According to r²SCAN+D3(BJ), WSnS2Se2 [P-6m2] has a lattice constant a of 3.417 Å and a lattice constant c of 12.79 Å.
When NaAuS2O8 (P21/c) is measured, a = 4.691, b = 8.459 Å (single crystal, single-crystal structure determination in P21/n, on the paper's own axes). At the r2SCAN level, NaAuS2O8 [P21/c] shows a lattice constant a of 4.712 Å, a lattice constant b of 8.400 Å and a lattice constant c of 9.158 Å.
According to r2SCAN, BaTeSe [Imm2] has a lattice constant a of 4.468 Å, a lattice constant b of 5.517 Å, a lattice constant c of 17.56 Å, a density of 5.277 g/cm³, a mean distance to the nearest neighbour of 3.000 Å and a shortest distance between two atoms of 2.758 Å.
At the r2SCAN level, the Hf_Zr defect in Zr2AuGe2 [P4/mbm] (substitution level 1/12) shows a lattice constant a of 6.865 Å, a lattice constant c of 3.898 Å, a mean distance from the doped site to its 6 nearest neighbours of 2.818 Å and a change in volume per atom of -0.213 %.
At the HSE06 level, the Zr_Hf defect (site 3 of 3) in ordered Hf0.75Ti0.25O2 [Pm] (substitution level 1/12) shows a lattice constant a of 5.521 Å, a lattice constant b of 3.300 Å, a lattice constant c of 6.396 Å, a mean distance from the doped site to its 9 nearest neighbours of 2.240 Å and a change in volume per atom of 0.130 %.
At the HSE06 level, ordered Mg2Sn0.5Si0.5O4 [C2/m] shows a lattice constant a of 10.28 Å, a lattice constant b of 5.905 Å and a lattice constant c of 5.945 Å.
According to r2SCAN, W3Mo8 [C2/m] has a lattice constant a of 9.981 Å, a lattice constant b of 3.156 Å and a lattice constant c of 11.37 Å.
According to r2SCAN, Pt2CuAl [Pmmm] has a lattice constant a of 2.840 Å, a lattice constant b of 3.431 Å and a lattice constant c of 5.643 Å.
According to r2SCAN, the Sb_Ga defect in wurtzite GaN [P63mc] (substitution level 1/18) has a lattice constant a of 3.201 Å, a lattice constant c of 5.280 Å, a mean distance from the doped site to its 4 nearest neighbours of 2.254 Å and a change in volume per atom of 2.986 %.
At the r2SCAN level, Pd substituting for Cu in Cu3N [Pm-3m] (1 in 24) shows a lattice constant a of 3.800 Å, a mean distance from the doped site to its 2 nearest neighbours of 2.025 Å and a change in volume per atom of 0.843 %.
At the PBEsol level, Ba2GeO2Te2 [P21/m] shows a lattice constant a of 7.081 Å, a lattice constant b of 6.376 Å, a lattice constant c of 8.173 Å, a density of 5.944 g/cm³, a mean distance to the nearest neighbour of 2.287 Å and a β of the conventional cell of 106.1 °.
According to r2SCAN, the Al_Sn defect (12-fold site) in ZrTi6Sn4 [C2/m] (substitution level 1/12) has a lattice constant a of 9.854 Å, a lattice constant b of 5.686 Å, a lattice constant c of 8.196 Å, a mean distance from the doped site to its 12 nearest neighbours of 3.056 Å and a change in volume per atom of -0.633 %.